{"compound": "Th2Cu", "space_group": "I4/mcm", "method": "DFT (r2SCAN)", "remark": "without LO-TO splitting", "highest zone-center phonon [cm⁻¹]": 137}
{"compound": "CsCl-type TlBr", "space_group": "Pm-3m", "method": "DFT (PBE)", "volume [Å³ per atom]": 33, "experiment": "volume 31.52 Å³/atom (diffraction)"}
{"compound": "hexagonal silicon(IV) oxide", "space_group": "#182", "system": "(101̄0) biaxial strain, ε = -1.2%", "method": "WC", "computed smallest direct gap [eV]": 5.642, "experiment": "unstrained SiO2 (P42/mnm): optical gap 8.75 eV (single crystal, 290 K, optical absorption threshold)"}
{"compound": "cubic BiCsO₃", "space_group": "#221", "system": "-2.4% strain applied along the [001] axis", "method": "revPBE+D3(BJ)", "remark": "doubtful", "density of states within about 0.2 eV of the Fermi level [states/eV per atom]": 0.559}
{"compound": "monoclinic VInS₂Se₂", "space_group": "#8", "method": "PBE+D3(BJ)", "magnetic moment [μB per atom]": 0.3}
{"compound": "Li2BiNbO6", "space_group": "R3", "method": "MACE-MPA-0+D3(BJ) (machine-learned potential)", "volume [Å³ per atom]": 11}
{"compound": "2H-carborundum", "space_group": "#186", "system": "-2.25% strain applied along the [112̄0] axis", "method": "rev-vdW-DF2", "hole mass (harmonic mean over directions) [m_e]": 0.690, "energy relative to the unstrained cell [meV/atom]": 8.211, "uniaxial stress, positive in tension [GPa]": -11.34, "experiment": "SiC (6H, P63mc): hole mass 1 m_e (p-type, Hall measurements)"}
{"compound": "Pb6SeS2Te3", "space_group": "P31m", "method": "DFT (LDA)", "computed band gap [eV]": 0.8}